compound & space group & functional & remark & calculated band gap [eV] & experiment \\
\hline
AgPt$_{2}$S$_{4}$ & No. 10 & GW (G₀W₀@r²SCAN) & - & 0.94 & - \\
CaNi(CO$_{3}$)$_{2}$ & No. 148 & hybrid DFT (HSE06) & - & 5.26 & - \\
RbLaF4 & Pnma & hybrid DFT (HSE06) & - & 9.12 & - \\
CsDyMgCl$_{6}$ & No. 149 & hybrid DFT (HSE06) & 4f levels left out & 6.76 & - \\
Li$_{3}$MnCl$_{6}$ & No. 14 & hybrid DFT (HSE06) & - & 2.19 & - \\
HgZnTe$_{2}$ & No. 31 & hybrid DFT (HSE06) & - & 0.94 & - \\
monoclinic In₂KRbCl₄ & P2/m & hybrid DFT (HSE06) & - & 3.55 & - \\
Y4Ni2SnGe4 & C2/m & DFT (r2SCAN) & - & 0.00 & - \\
Rb$_{2}$CuGeCl$_{5}$ & No. 36 & hybrid DFT (HSE06) & - & 2.86 & - \\
Ho$_{3}$CuGeS$_{7}$ & No. 173 & hybrid DFT (HSE06) & 4f levels left out & 2.81 & - \\
PrTbH$_{2}$Cl$_{4}$ & No. 187 & hybrid DFT (HSE06) & 4f levels left out & 5.09 & - \\
K3CeNp2Se6 & C2/m & r²SCAN+rVV10 & - & 0.80 & - \\
CdZnSe2 & I-42d & hybrid DFT (HSE06) & - & 1.90 & CdZnSe2 (alloy, F-43m): band gap 2.1 eV (experimental value quoted from Adachi's 2009 compilation) \\
CoGe$_{13}$Si$_{17}$P & No. 6 & hybrid DFT (HSE06) & - & 0.00 & - \\
Ga2S3 & Cm & hybrid DFT (HSE06) & - & 2.64 & Ga2S3 (Cc): band gap 3.4 eV \\
NaPtO(SO$_{4}$) & No. 15 & hybrid DFT (HSE06) & - & 1.49 & - \\